First-principles data

We ran DFT-PBEsol on ZrHfB (P2/m, No. 10) (under biaxial strain of +0.8% in the (001) plane) and found that its volume is 16.3 Å^3/atom.
We ran DFT-r2SCAN on Ga4Ni4Ru3FeMn4 (P-43m, No. 215) (+1.5% [111] uniaxial strain, lateral dimensions fixed) (remark: doubtful) and found that its density of states N(E) averaged over approximately EF ± 0.4 eV is 0.530 states/eV per atom, its near-EF spin polarization is 59.05 % and its strain energy is 3.043 meV/atom.
When Al2In2PSb3 (P-4m2, No. 115) is calculated with DFT-HSE06, the calculated smallest valence-to-conduction band gap at the same k-point is 1.073 eV.
When CdO (Fm-3m, No. 225) is calculated with DFT-PBEsol, the volume is 13.0 Å^3/atom. Measurements on it find a volume of 12.95 Å³/atom (diffraction).
We ran PBEsol+D3(BJ) on C2H6Zn (P21/c, No. 14) (at 1 GPa) and found that its calculated smallest valence-to-conduction band gap at the same k-point is 4.322 eV.
When Pt2MnZr (Pmmm, No. 47) (under biaxial strain of +1% in the (001) plane) is calculated with PET-OMat-S (machine-learned potential) (remark: not the ground state), the strain energy is 1.627 meV/atom and the average of the two in-plane principal stresses (tension taken as positive) is 1.624 GPa.
We ran DFT-r2SCAN on In4Al2Sr3 (C2/m, No. 12) and found that its calculated electronic band gap is 0.00 eV.
We ran GW (G0W0 from HSE06) on delafossite GaCuO2 and found that its calculated electronic band gap is 2.86 eV. As measured, it has a band gap of 2.55 eV (powder, optical absorption).
We ran DFT (LDA) on Al5ScAs5Se (P1, No. 1) and found that its density of states N(E) averaged over approximately EF ± 0.4 eV is 0.217 states/eV per atom.
We ran PET-OMat-S (machine-learned potential) on Ti3VMoC5 (Cm) and found that its volume is 9.9 Å^3/atom.
We ran DFT-HSE06 on GaFe2La (P63/mmc, No. 194) and found that its density of states N(E) averaged over approximately EF ± 0.2 eV is 0.346 states/eV per atom, its near-EF spin polarization is 25.37 %, its Hill-averaged shear modulus GH is 41.91 GPa, its Hill-averaged Young's modulus is 104.3 GPa, its C11 is 160.6 GPa and its C12 is 45.45 GPa.
When C6H8In2O4 (P-1, No. 2) is calculated with r²SCAN+D3(BJ), the minimum optical phonon frequency ω_min at the Γ point (imaginary modes negative) is 56.85 cm-1, the direction-averaged optical dielectric constant is 3.204 and the n_avg (long-wavelength limit, mean over directions) is 1.790.